Co4Rh (I4/m) (-1% biaxial strain in the (001) plane) was studied in hybrid DFT (HSE06), where its cell volume per atom equals 12.1 Å³ per atom.
Within DFT (PBEsol), Cd₂Zn₃O₅ (R3m, No. 160) is found to have a cell volume per atom of 13.3 Å³ per atom.
Within DFT (PBEsol), NaAgGa2Te4 (I-4) (-2.25% biaxial strain in the (001) plane, other dimensions held) is found to have a calculated smallest direct gap of 0.881 eV.
Within DFT-LDA, SrCa₂Se₃ (P3̄m1, No. 164) is found to have a lowest optical phonon frequency at Γ (imaginary shown as negative) of 90.93 cm⁻¹.
HfZrTiSe₆ (P3m1, No. 156) was studied in r2SCAN+D3(BJ), where its lowest optical phonon frequency at Γ (imaginary shown as negative) equals 19.99 cm⁻¹.
Ta₂NbWRu₂ (Cmmm, No. 65) (external pressure of 10 GPa) was studied in DFT (r2SCAN), where its longest center-to-vertex distance in the Ta coordination polyhedron equals 2.714 Å and its change in cell volume equals -3.500 %.
Ta2V2CN (P3m1) (on the lattice of Ta2Nb2CN) was studied in DFT (r2SCAN), where its ρ(300 K) equals 43.6 uOhm cm.
Within DFT (PBEsol), hexagonal diamond Sn (P63/mmc) (-0.5% biaxial strain in the (0001) plane) is found to have a cell volume per atom of 34.4 Å³ per atom. In experiments on unstrained Sn (I41/amd), the volume is 27.05 Å³/atom (diffraction).
Ca₂Ag₃La (P4/mmm, No. 123) was studied in WC (remark: doubtful: it includes the strain energy of another functional's geometry), where its heat of formation equals -0.28 eV atom⁻¹.
Within DFT (r2SCAN), GePb₂C₂Sn (I4̄m2, No. 119) is found to have a lowest optical phonon frequency at Γ (imaginary shown as negative) of 39.49 cm⁻¹.
VFeCoGa (F4̄3m, No. 216) (under biaxial strain of -1.6% in the (001) plane) was studied in PBEsol+SOC, where its magnetization M equals 0.24 μB per atom.
Within PET-MAD-S 1.6 (machine-learned potential), BeCd₂SSe₂ (P3m1, No. 156) is found to have a heat of formation of -0.53 eV atom⁻¹.
Within r2SCAN+rVV10, SnGeSeTe (P2₁/m, No. 11) (uniaxial strain ∥ [010]: -1%) is found to have a lowest optical phonon frequency at Γ (imaginary shown as negative) of 30.78 cm⁻¹.
Cd₃Hg₂Se₅ (R3m, No. 160) (under biaxial strain of +0.5% in the (101̄0) plane) was studied in DFT (r2SCAN), where its cell volume per atom equals 29.3 Å³ per atom.
KNa₃N₄Cl₂ (Cm, No. 8) was studied in PET-MAD-S 1.6 (machine-learned potential), where its polycrystalline transverse sound velocity equals 2.653 km/s and its Debye temperature from elastic constants equals 331.7 K.
TaTiSi (I4/mmm) was studied in MS0, where its electronic DOS in a window of about ±0.2 eV centered on the Fermi energy equals 0.541 states/eV per atom.